1. Cd6SSe3Te2 (Pm), neutral selenium on the tellurium site (Se_{Te}) (site 1 of 2), 24-atom cell: hybrid DFT (HSE06) computed largest gap near EF 1.023 eV, computed energy separation between the highest filled and lowest empty states 1.023 eV
2. 1T-HfSe2, molybdenum atom occupying a hafnium lattice site (Mo_{Hf}), 1 in 9: DD-RSH-CAM computed largest gap near EF 0.562 eV, net magnetic moment of the simulation cell (spin only) 2.001 Bohr magnetons, maximum spin magnetic moment on a single atom 2.353 Bohr magnetons [measured: undoped HfSe2 (CdI2-type layered hexagonal, P-3m1): band gap 1.22 eV (single crystal, 300 K, optical absorption)]